DFT results

We ran DFT (PBE) on the Ge_N defect in wurtzite indium nitride [P6₃mc, no. 186] (1 in 18) and found that its calculated largest energy gap near the Fermi level is 0.205 eV. As measured, undoped InN (P63mc) has a band gap of 0.7 eV (300 K, direct). We ran HSE06 hybrid DFT on the Sb_Se defect (site 1 of 2) in InGa₃Se₂S₂ [P3m1, no. 156] (1 in 8) and found that its calculated largest energy gap near the Fermi level is 0.885 eV and its calculated HOMO-LUMO gap is 0.000 eV. We ran DFT (PBE) on the O_N defect (site 3 of 4) in Sc₅InN₆ [Cmmm, no. 65] (1 in 12) and found that its calculated largest energy gap near the Fermi level is 0.478 eV and its calculated HOMO-LUMO gap is 0.000 eV. When the Si_P defect in Ga₄As₃P [P4̄3m, no. 215] (1 in 4) is calculated with DFT (PBEsol), the calculated largest energy gap near the Fermi level is 0.714 eV and the calculated HOMO-LUMO gap is 0.000 eV. As measured, Ga4As3P (alloy, F-43m) has a band gap of 1.72 eV (film, photoluminescence). When an isolated sheet of HfSSe is calculated with DFT (PBEsol), the calculated largest energy gap near the Fermi level is 0.479 eV and the calculated HOMO-LUMO gap is 0.479 eV. When Sn₄S₇Se [P1, no. 1] is calculated with HSE06@PBE, the calculated largest energy gap near the Fermi level is 1.767 eV and the calculated HOMO-LUMO gap is 1.767 eV. We ran r2SCAN meta-GGA on In₂PAs [P4̄m2, no. 115] and found that its calculated largest energy gap near the Fermi level is 0.573 eV and its calculated HOMO-LUMO gap is 0.573 eV. When a neutral Al vacancy (next to 4 As) in Ga3Al2As4Sb [Cm] (30-atom cell) is calculated with HSE06 hybrid DFT (remark: doubtful: the moment doesn't fit the electron count, so bands are partly filled on this k-mesh), the calculated largest energy gap near the Fermi level is 0.339 eV, the calculated HOMO-LUMO gap is 0.000 eV, the M_tot per cell is 1.365 Bohr magnetons and the largest on-site spin moment is 0.169 Bohr magnetons. When a neutral Cd interstitial in Cd3Hg3STe5 [Cm] (36-atom cell) is calculated with DFT (PBEsol), the calculated largest energy gap near the Fermi level is 0.289 eV and the calculated HOMO-LUMO gap is 0.289 eV. We ran r2SCAN+rVV10 on the F_O defect (site 2 of 3) in ε-molybdenum trioxide (4.17% F) (remark: doubtful: the moment doesn't fit the electron count, so bands are partly filled on this k-mesh) and found that its calculated largest energy gap near the Fermi level is 0.286 eV and its calculated HOMO-LUMO gap is 0.000 eV. Experiment gives undoped MoO3 (Pnma) a band gap of 2.9 eV. We ran HSE06@PBE on CsAg2I3 [Cmcm] and found that its calculated largest energy gap near the Fermi level is 3.320 eV and its calculated HOMO-LUMO gap is 3.320 eV. When Sb substituting for Si in Mg2SnSiO6 [R3] (1 in 4) is calculated with DFT (PBEsol), the calculated largest energy gap near the Fermi level is 2.729 eV and the calculated HOMO-LUMO gap is 0.000 eV. When the Zn_Tl defect in thallium bismuth telluride [R3̄m, no. 166] (1 in 7) is calculated with HSE06 hybrid DFT, the calculated largest energy gap near the Fermi level is 0.281 eV, the calculated HOMO-LUMO gap is 0.000 eV and the largest on-site spin moment is 0.186 Bohr magnetons. We ran HSE06@PBE on W₄SeTe₇ [Pm, no. 6] and found that its calculated largest energy gap near the Fermi level is 1.147 eV and its calculated HOMO-LUMO gap is 1.147 eV. We ran HSE06 hybrid DFT on the Se_Br defect in RbKBrI [R3m, no. 160] (1 in 7) and found that its calculated largest energy gap near the Fermi level is 3.003 eV, its calculated HOMO-LUMO gap is 1.619 eV, its M_tot per cell is 1 Bohr magnetons and its largest on-site spin moment is 0.515 Bohr magnetons. When the neutral V_O defect (site 4 of 4) in AgInPt₃O₈ [R3m, no. 160] (26-atom cell) is calculated with HSE06@PBE, the calculated largest energy gap near the Fermi level is 1.640 eV and the calculated HOMO-LUMO gap is 1.640 eV. When the Al_Sn defect in Mg₂SnSiN₄ [I4̄, no. 82] (1 in 4) is calculated with DFT (PBEsol), the calculated largest energy gap near the Fermi level is 2.276 eV and the calculated HOMO-LUMO gap is 0.000 eV. We ran HSEsol on Ba2SnTiO6 [Amm2] and found that its calculated largest energy gap near the Fermi level is 3.838 eV and its calculated HOMO-LUMO gap is 3.838 eV. When the neutral Liᵢ defect in CuPt-type InAlP₂ (28-atom cell) is calculated with PBE+D3(BJ), the calculated largest energy gap near the Fermi level is 1.388 eV and the calculated HOMO-LUMO gap is 0.000 eV. Experiment gives Al0.5In0.5P (alloy, F-43m) a smallest direct gap of 2.69 eV (film, 5 K). When the neutral V_S defect (site 5 of 7) in Mo₄S₇Se [Pm, no. 6] (24-atom cell) is calculated with GFN1-xTB (tight binding) (remark: doubtful: it relaxed to a cell whose proportions differ from the given one's by over 8%), the calculated largest energy gap near the Fermi level is 0.420 eV and the calculated HOMO-LUMO gap is 0.420 eV. When the S_Se defect in 2H-tungsten diselenide (1 in 16) is calculated with DFT-LDA, the calculated largest energy gap near the Fermi level is 0.872 eV and the calculated HOMO-LUMO gap is 0.872 eV. When undoped WSe2 (P63/mmc) is measured, the band gap is 1.22 eV (indirect). We ran AM05 on BaSrTi2O6 [R3m] and found that its calculated largest energy gap near the Fermi level is 2.091 eV and its calculated HOMO-LUMO gap is 2.091 eV. When BaSrTi2O6 (alloy, Pm-3m) is measured, the band gap is 3.46 eV (film, optical absorption edge). We ran HSE06@PBE on the neutral Snᵢ defect in Sn₃Ge₂SiN₈ [Pm, no. 6] (28-atom cell) and found that its calculated largest energy gap near the Fermi level is 1.481 eV and its calculated HOMO-LUMO gap is 0.452 eV. We ran HSE06@PBE on a neutral P-on-As antisite in Ga3AlP3As [R3m] (32-atom cell) and found that its calculated largest energy gap near the Fermi level is 2.040 eV and its calculated HOMO-LUMO gap is 2.040 eV. We ran HSE06 hybrid DFT on the neutral V_Ge defect (site 1 of 2) in SnGe₂N₄ [P2₁/m, no. 11] (28-atom cell) and found that its calculated largest energy gap near the Fermi level is 1.404 eV, its calculated HOMO-LUMO gap is 1.404 eV, its M_tot per cell is 4 Bohr magnetons and its largest on-site spin moment is 0.681 Bohr magnetons. When the Sn_Ga defect in gallium phosphide [I4̄m2, no. 119] (under +2.4% of biaxial strain in the (001) plane, 6.25% Sn) is calculated with DFT-LDA, the calculated largest energy gap near the Fermi level is 0.931 eV and the calculated HOMO-LUMO gap is 0.000 eV. In the lab, undoped GaP (sphalerite, F-43m) shows a band gap of 2.24 eV (298 K). We ran HSE06@PBE on the neutral Mgᵢ defect in MgZn₃O₄ [P3m1, no. 156] (under -2% of biaxial strain in the (0001) plane, 32-atom cell) and found that its calculated largest energy gap near the Fermi level is 1.833 eV and its calculated HOMO-LUMO gap is 1.833 eV. Measurements on MgZn3O4 (alloy, P63mc) find a band gap of 3.83 eV (film, optical absorption). We ran PBEsol0 on GaAlO3 [Cm] and found that its calculated largest energy gap near the Fermi level is 5.494 eV and its calculated HOMO-LUMO gap is 5.494 eV. In the lab, GaAlO3 (alloy, R-3c) shows a band gap of 6.45 eV (film, XPS energy-loss onset). When K4SnTe4 [P-43m] is calculated with DFT-LDA, the calculated largest energy gap near the Fermi level is 0.579 eV and the calculated HOMO-LUMO gap is 0.579 eV. We ran B3LYP on Ga substituting for Al in chalcopyrite CuAlS2 [I-42d] (1 in 8) and found that its calculated largest energy gap near the Fermi level is 3.113 eV and its calculated HOMO-LUMO gap is 3.113 eV. When undoped CuAlS2 (chalcopyrite, I-42d) is measured, the band gap is 3.5 eV (298 K). We ran HSE06 hybrid DFT on the Ge_Mn defect (site 2 of 2) in Li₂Mn₃NbO₈ [C2/m, no. 12] (1 in 6) (remark: doubtful) and found that its calculated largest energy gap near the Fermi level is 0.762 eV. We ran PBE0@PBE on the neutral V_O defect (site 5 of 6) in Hf₃ZrO₈ [Pmm2, no. 25] (24-atom cell) and found that its calculated largest energy gap near the Fermi level is 3.352 eV and its calculated HOMO-LUMO gap is 2.607 eV.